Calculated properties

* Heusler TmAu₂In: GGA-PBE magnetic moment per atom 0.3 μ_B/atom
* Fe2PtNi5 (Pmm2), +3% uniaxial strain along [001]: GGA-PBEsol magnetic moment per atom 1.2 μ_B/atom
* ordered VTe₁.₅S₀.₅, free-standing 2D crystal: PW91 magnetic moment per atom 0.3 μ_B/atom
* monoclinic MnSnN₂ (C2/m, No. 12): GGA-PBE magnetic moment per atom 0.0 μ_B/atom
* orthorhombic MnFe₂CoB₂ (Cmm2, No. 35): GGA-PBEsol magnetic moment per atom 0.8 μ_B/atom
* tetragonal CoPd₃ (P4/mmm, No. 123), in the CoNi₃ lattice: rSCAN magnetic moment per atom 0.7 μ_B/atom; vs lab value: unstrained CoPd3 (alloy, Fm-3m): saturation moment per atom = 0.85 μB (magnetic induction)
* orthorhombic Rb₂MnSe₂ (Ibam, No. 72), (100) biaxial strain, ε∥ = +2.4%, ε⊥ = 0: AM05 magnetic moment per atom 1.0 μ_B/atom
* V₂MoReSeS₇, free-standing 2D crystal, in the W₂MoReSeS₇ lattice: GGA-PBE magnetic moment per atom 0.1 μ_B/atom
* cubic Ba₂OsGaO₆ (Fm3̄m, No. 225), in the Sr₂OsGaO₆ lattice: r2SCAN+D3(BJ) magnetic moment per atom 0.3 μ_B/atom
* Mn3Co2Ni7 (P2/m): AM05 magnetic moment per atom 1.1 μ_B/atom
* trigonal Co₃Cu₄Pt (P3m1, No. 156), (0001) plane strained biaxially by +0.8%: GGA-PBEsol magnetic moment per atom 0.6 μ_B/atom
* Fe2CoPt (Amm2): LDA magnetic moment per atom 1.8 μ_B/atom